First-principles data

[DSH] SiI3At in No. 31: calculated minimum direct energy gap = 4.495 eV
[HSE06+D3] CSe2 in No. 136, shear strain of +2.25% between the [110] and [001] directions: calculated minimum direct energy gap = 3.259 eV, E_strained − E_unstrained = -0.093 meV atom⁻¹, σ_shear = 0.026 GPa
[HSE06] ordered Cd0.8Hg0.2S0.8Te0.2 in No. 44: calculated minimum direct energy gap = 1.200 eV
[r²SCAN0] brannerite-type V2ZnO6, +3% equibiaxial strain in (010), other strain components zero: calculated minimum direct energy gap = 4.785 eV [lab value: unstrained V2ZnO6 (C2/m): smallest direct gap = 2.6 eV (powder, diffuse reflectance)]
[PBE0] GaB4As3PSb in No. 1: calculated minimum direct energy gap = 3.063 eV
[HSE06+D3] C2H4FNS in P-1: calculated minimum direct energy gap = 4.225 eV
[PBEsol] ordered Hf0.5Ti0.5SnS4 in No. 12 (remark: doubtful: the gap is so narrow that the bands may be crossed or inverted): calculated minimum direct energy gap = 0.072 eV
[B3PW91] ordered W0.5Mo0.5Se0.75Te1.25 in No. 8, P = 8 GPa: calculated minimum direct energy gap = 1.786 eV
[rev-vdW-DF2] C2H6Hg in No. 14, P = 1 GPa: calculated minimum direct energy gap = 4.009 eV
[HSE06] In4Al2P5As in P3m1, -1.6% biaxial strain in the (0001) plane: calculated minimum direct energy gap = 1.550 eV, reciprocal of the direction-averaged inverse hole effective mass = 0.283 m_0, E_strained − E_unstrained = 6.220 meV atom⁻¹, average in-plane stress (tensile positive) = -2.608 GPa
[rVV10] C8H8N2O2 in No. 15, P = 1.5 GPa: calculated minimum direct energy gap = 2.482 eV
[LDA] C8H16N2O8S2 in No. 2, P = 4.5 GPa: calculated minimum direct energy gap = 2.687 eV
[GW (G0W0@PBEsol)] ZnSnSSe in No. 156, biaxial ε∥ = +3%, (0001) plane: calculated minimum direct energy gap = 1.024 eV
[vdW-DF-C09] C18H14N2S4 in No. 14: calculated minimum direct energy gap = 2.427 eV
[DSH] Xe in No. 229: calculated minimum direct energy gap = 10.27 eV [lab value: Xe (solid, Fm-3m): band gap = 9.33 eV]
[B3LYP] NiPtHf2Si2 in No. 160, with the lattice vectors of Ti2PtNiSi2: calculated minimum direct energy gap = 2.341 eV
[HSE06+D3(BJ)] C26H10N4 in No. 2, P = 6 GPa: calculated minimum direct energy gap = 0.821 eV
[HSE06] ordered Rb0.4Na0.6Br in No. 12, +0.5% uniaxial strain parallel to [001]: calculated minimum direct energy gap = 5.182 eV
[SG4] In7GaAs4P4 in Pm (remark: doubtful: the gap is so narrow that the bands may be crossed or inverted): calculated minimum direct energy gap = 0.024 eV
[vdW-DF2] ordered Ga0.625Al0.375As0.125Sb0.875 in No. 25 (remark: doubtful: the gap is so narrow that the bands may be crossed or inverted): calculated minimum direct energy gap = 0.110 eV
[HSE06] ordered ZnSe0.2Te0.8 in No. 119: calculated minimum direct energy gap = 2.031 eV, G_Hill = 25.01 GPa, Young's modulus E in the Hill approximation = 64.30 GPa, C11 = 89.18 GPa, C12 = 22.30 GPa, C13 = 38.96 GPa
[BEEF-vdW] Ba2SBr2 in R-3m, on the lattice of Pb2SBr2: calculated minimum direct energy gap = 3.280 eV
[vdW-DF3-opt2] TiAlLaO5 in No. 15: calculated minimum direct energy gap = 3.709 eV
[r²SCAN-L] Zn2CdS2Se in No. 160: calculated minimum direct energy gap = 0.946 eV
[TASK] Al3B3N3SbP2 in No. 157: calculated minimum direct energy gap = 1.369 eV
[HSE06] Rb2TeCl4Br2 in No. 139, with the lattice vectors of Cs2TeCl4Br2: calculated minimum direct energy gap = 3.378 eV, reciprocal of the direction-averaged inverse hole effective mass = 1.518 m_0
[PBE0] ZnPb3Te4 in No. 215: calculated minimum direct energy gap = 1.971 eV
[GW (G0W0@PBEsol)] Hg4PbCdSe2Te4 in No. 5: calculated minimum direct energy gap = 1.917 eV
[HSE06+D3] HfSe3 in No. 11, -1.5% uniaxial strain parallel to [010]: calculated minimum direct energy gap = 1.209 eV, E_strained − E_unstrained = 2.340 meV atom⁻¹, uniaxial normal stress (compression negative) = -2.070 GPa
[HSE06] ZrGeTe4 in No. 36, P = 1.5 GPa: calculated minimum direct energy gap = 0.720 eV
[rSCAN] SnHgCs2S4 in No. 5: calculated minimum direct energy gap = 2.229 eV
[HISS] Al2ZrO5 in Cmcm: calculated minimum direct energy gap = 7.589 eV, reciprocal of the direction-averaged inverse hole effective mass = 1.093 m_0, G_Hill = 81.40 GPa, Young's modulus E in the Hill approximation = 212.1 GPa, ν (Hill average) = 0.303, isotropic aggregate VP = 8.233 km s⁻¹